Computed values

## rutile-type SiO₂, pH: 7
a Pourbaix diagram (r²SCAN, with tabulated energies of ions and oxides) results
energy above the Pourbaix hull at pH = 7 and E = 1.23 V: 0.18 eV atom⁻¹
proportion of atoms other than O and H forming aqueous or gaseous species at 1.23 V and pH 7: 100 %
Pilling–Bedworth ratio for the O-containing solids formed at pH 7 and 1.23 V: 0.0

## pyrochlore In₂Pt₂O₇(110) surface
r²SCAN+U results
IP: 6.2 eV

## Na4NbAlAs4 (space group I222)
r2SCAN results
density: 3.41 g/cc
energy above the convex hull of competing phases: 33 meV/atom
cohesive energy of the solid: 3.21 eV atom⁻¹

## FeGa (space group P4/mmm), (100) surface
r2SCAN results
surface energy per unit area: 1.4 J m-2

## In₃TlAuCs (space group P4/mmm, No. 123)
r²SCAN+rVV10 results
bulk elastic modulus: 26 GPa

## Co₂Ta₃Sb₂ (space group I4/mmm, No. 139)
r2SCAN results
site magnetic moment (max.): 1.56 μB
spontaneous magnetization: 0.00 T
absolute spin polarisation at the Fermi level: 0.00 %
energy of the lowest non-ferromagnetic order relative to the ferromagnetic state: -22 meV per magnetic atom

## VAlLi₃S₄ (space group P2₁/m, No. 11)
r²SCAN+rVV10 results
net magnetization: 0.0 μB/atom

## CuV2O6 (space group Cmce)
r²SCAN+rVV10 results
heat of formation: -2.1 eV atom⁻¹